DFT results

formula; space group; system; theory; remark; result; expt.
BaIr2Cu; R3m; -3.6% biaxial strain in the (0001) plane; r2SCAN+SOC; -; volume 21.5 A^3/atom; -
BaB2SiSe6; P1; -; HLE17; doubtful; average electron effective mass 1.16 m₀; -
EuAg5; F-43m; -; HSE06; -; ΔH_f -0.16 eV per atom; -
C7Ge5Ti2; R3m, #160; (0001)-plane biaxial strain: -1.2%; r²SCAN; without LO-TO splitting; maximum zone-center phonon frequency (no LO-TO splitting) 786 cm-1; -
GaIn4N5; Imm2, #44; -; PET-OMat-S (machine-learned potential); -; bulk modulus B 126 GPa; -
In3Rh2; P-3m1, #164; uniaxially strained by -0.8% along [0001]; HISS; -; volume 18.8 A^3/atom; -
rock-salt barium telluride; Fm-3m, #225; -; PBEsol; -; volume 41.8 A^3/atom; volume = 42.62 Å³/atom (diffraction)
TaNi6In; P-6m2; -; PBEsol; -; ΔH_f -0.22 eV per atom; -
Zn6SeSTe4; I222; -2.4% biaxial strain in the (010) plane; HSE06; without LO-TO splitting; maximum zone-center phonon frequency (no LO-TO splitting) 275 cm-1; -
CaRhSi3; I4mm, #107; constrained to the CaRhGe3 lattice; BEEF-vdW; -; near-Fermi-level density of states (DOS, window half-width ≈ 0.2 eV) 0.421 states/eV per atom; -
AgK2NaO2; I4/mmm, #139; -; r²SCAN; -; volume 21.2 A^3/atom; -
AgSbSe3; Cmcm; -; r²SCAN; -; "length of lattice vector a 4.034 Å; b 14.28 Å; c-axis length 8.756 Å; density 6.145 g/cc; nearest-neighbor distance averaged over all atoms 2.577 Å; avg. NN distance (Se) 2.483 Å"; -